Simulation summary

compound  space group  system  functional  theoretical energy gap [eV]  experiment
Pt3CaBaO8  No. 160  -  HSE06@PBE  2.21  -
zinc indate (ZnIn2O4)  No. 227  constrained to the ZnGa2O4 lattice  PBE  2.07  -
SnAuIn3  No. 8  (001) in-plane biaxial strain of +2.4%  PBEsol  0.00  -
cubic perovskite PTO  -  relaxed from Pmmm  PBE+U  1.99  -
ordered Ga0.25Al0.75N  No. 25  -  PBEsol  2.50  Ga0.25Al0.75N (alloy, wurtzite, P63mc): band gap = 5.25 eV (film, 300 K, deep-UV photoluminescence)
ordered Cd0.5Zn0.5Cl2  -  isolated sheet, +1.2% in-plane biaxial strain  HSE06@PBE  5.28  -
sodium hydrogen difluoride (NaHF2)  No. 166  under uniaxial strain of -3.6% in the [0001] direction  GW (G0W0 from PBE)  11.32  -
anti-litharge copper iodide  -  -  optB88-vdW  1.46  CuI (F-43m): band gap = 3.1 eV (approximate value)